Compound; Space group; System; Method; Remark; Result; observed
PdGeTe4; P2/m; -; LDA; -; calculated energy band gap 0.0 eV; -
MgHg3SSe2Te; Cm; under biaxial strain of +2.4% in the (100) plane, other dimensions fixed; r²SCAN; -; "avg. NN distance r_NN 2.622 Å; minimum first-shell coordination distance d_min of Te 2.828 Å; maximum first-shell Te–neighbour separation r_max 2.849 Å"; -
Mg2Zn3STe4; R3m; (11-20) plane strained biaxially by +1.5%; r²SCAN; without LO-TO splitting; highest Γ-point phonon frequency 349 1/cm; -
ZnSe; P3m1; -; Stillinger-Weber (force field); -; V/N 23 Å3/atom; ZnSe (F-43m): volume = 22.76 Å³/atom (diffraction)
MnSnS4; P2/m; applied [010]–[001] shear of +1.5%; rVV10; -; "density of states within about 0.2 eV of the Fermi energy 0.174 states/eV per atom; spin polarisation near the Fermi level -17.13 %; maximum site-projected spin moment 2.836 μ_B; strain energy 0.661 meV per atom; shear component of the stress tensor 0.684 GPa"; -
MgCd3S3Se; P3m1; under 1 GPa; DSH; -; calculated energy band gap 2.7 eV; -
HgSO4; Pmn2_1; -; PET-OMAD-S (machine-learned potential); -; bulk modulus B_0 65 GPa; -
BAl3AsSb3; R3m; -; PET-OMAD-S (machine-learned potential); -; "elastic stiffness c44 29.93 GPa; Hill-averaged Poisson ratio 0.275; Vickers hardness predicted by an empirical model 4.910 GPa; polycrystalline longitudinal sound velocity 4.835 km s⁻¹; shear sound speed (polycrystalline) 2.692 km s⁻¹; Debye temperature (elastic) 306.8 K"; -
Sn2Ge2STe3; R3m; -; SevenNet-0 (machine-learned potential); -; V/N 29 Å3/atom; -
CdZrIrNi; F-43m; -; LDA; -; minimum optical phonon frequency ω_min at the Γ point (imaginary modes negative) 132.8 1/cm; -
Ta2Nb2CN; P3m1; -; PET-MAD-S 1.6 (machine-learned potential); -; V/N 14 Å3/atom; -
ScAlB4; P6/mmm; 1 + 1 superlattice; HSEsol; -; density of states within about 0.4 eV of the Fermi energy 0.147 states/eV per atom; -
Zn4RhNi; I4/mmm; -; r²SCAN; -; formation energy from the elements -0.3 eV atom⁻¹; -
TaRu2; Cmmm; -; HSE06; without LO-TO splitting; highest Γ-point phonon frequency 235 1/cm; -
KAuF6; R-3; -; r2SCAN+D3(BJ)-ATM; doubtful; electron effective mass m* 5.66 m_0; -
Tl2Sn2S3; C2/m; -; r²SCAN; -; average distance from Sn to its 5 nearest neighbors 2.835 Å; -
NaAlSbH; R3m; -; B1WC; -; calculated minimum direct band gap 2.963 eV; -
HfNi2Si3; P-4m2; -; GGA-PBEsol; -; minimum optical phonon frequency ω_min at the Γ point (imaginary modes negative) 116.7 1/cm; -
CuFeSe2; P-4m2; -; rVV10; not the ground state; formation energy from the elements -0.1 eV atom⁻¹; -
YLuO2H2; P-4m2; -; GGA-PBEsol; -; formation energy from the elements -2.3 eV atom⁻¹; -
alpha-FeSi2; -; -2% [001] uniaxial strain; HSEsol; -; "density of states within about 0.2 eV of the Fermi energy 0.313 states/eV per atom; average band velocity magnitude at E_F 3.161 10⁵ m/s; strain energy 7.436 meV per atom; uniaxial tensile stress (negative in compression) -10.44 GPa"; -
MoCu2; P4/mmm; -; r2SCAN+SOC; doubtful; average band velocity magnitude at E_F 4.894 10⁵ m/s; -
MoRu3Si2; P4/mmm; -; rSCAN; -; formation energy from the elements -0.5 eV atom⁻¹; -
Al4As3Sb; P-4m2; -; GFN1-xTB (tight binding); -; minimum optical phonon frequency ω_min at the Γ point (imaginary modes negative) -35.11 1/cm; -